DFT results

Task: estimate the r²SCAN result for Ge₂Si (space group I-4m2, No. 119) (+2% biaxial strain in the (001) plane).
Answer: calculated bandgap energy 0.40 eV

Task: estimate the PBE result for Ag₂TaNbO₆ (space group C2/c, No. 15).
Answer: calculated density 6.643 g/cm3, mean NN distance 2.048 Å, unit-cell edge length a 5.331 Å, b lattice parameter 9.516 Å, c-axis lattice parameter 11.80 Å and conventional-cell β 102.1 degrees

Task: estimate the PBE result for Li₂Al₂SiGe₃O₁₂ (space group P1, No. 1) (+1.6% uniaxial strain along [100]).
Answer: strain energy per atom 1.326 meV/atom and uniaxial stress (+ tensile, − compressive) 2.608 GPa

Task: estimate the RPBE result for Pb2HfSnO6 (space group P4mm) (on the lattice of Pb2TiSnO6).
Answer: hole conductivity effective mass (directional harmonic mean) 0.727 m₀

Task: estimate the PBE result for ZrPtGe (space group F-43m, No. 216).
Answer: calculated bandgap energy 1.19 eV

Q: What does LDA give for SnGePb₆ (space group P-42m, No. 111)?
A: The formation energy from the elements is 0.28 eV/atom.

Q: What does PBE+D3(BJ) give for hexagonal Sb₂Te (space group P-3m1, No. 164) (+1% biaxial strain in the (0001) plane)?
A: The strain energy per atom is 1.417 meV/atom and the average in-plane stress (tensile positive) is 0.768 GPa.

Task: estimate the PBEsol result for Ge3Si3N8 (space group P-6) (-2% biaxial strain in the (0001) plane) (remark: doubtful).
Answer: distance from germanium to the furthest atom in its first coordination sphere 1.835 Å

Task: estimate the PET-MAD-S 1.6 (machine-learned potential) result for HfZrN₂ (space group Fdd2, No. 43).
Answer: formation energy from the elements -1.95 eV/atom

Q: What does MACE-MPA-0 (machine-learned potential) give for CaZn₃O₄ (space group Amm2, No. 38)?
A: The Voigt–Reuss–Hill shear modulus is 23.22 GPa, the E_VRH is 64.59 GPa, the VRH Poisson's ratio is 0.391, the polycrystalline longitudinal sound velocity is 5.449 km/s, the shear sound speed (polycrystalline) is 2.306 km/s and the Debye temperature from elastic constants is 320.0 K.

Task: estimate the LDA result for B20 manganese monosilicide (space group P2₁3, No. 198) (-0.8% uniaxial strain along [111]) (remark: doubtful).
Answer: D(E) averaged from about 0.2 eV below to about 0.2 eV above EF 0.960 states/eV per atom

Task: estimate the MACE-MPA-0 (machine-learned potential) result for In₂AlNSb₂ (space group P3m1, No. 156).
Answer: formation energy from the elements 0.03 eV/atom

In the lab, CoFe (Pm-3m) shows a bulk modulus of 188 GPa (300 K).
Task: estimate the r²SCAN result for CoFe (space group Pm-3m, No. 221).
Answer: bulk elastic modulus 197 GPa

Task: estimate the PBEsol result for PbSiC₂ (space group P3m1, No. 156) (-2% biaxial strain in the (0001) plane).
Answer: strain energy per atom 13.11 meV/atom and average in-plane stress (tensile positive) -7.693 GPa

Q: What does r²SCAN give for Hg4S3Se (space group P3m1) (on the lattice of Cd4S3Se)?
A: The elastic tensor component C44 is 10.45 GPa, the VRH Poisson's ratio is 0.406, the polycrystalline longitudinal sound velocity is 3.210 km/s, the shear sound speed (polycrystalline) is 1.279 km/s and the Debye temperature from elastic constants is 145.2 K.

Q: What does rVV10 give for As3Ga3N4Sb2 (space group P3m1) (at 1 GPa)?
A: The average volume per atom is 17.8 Å3/atom.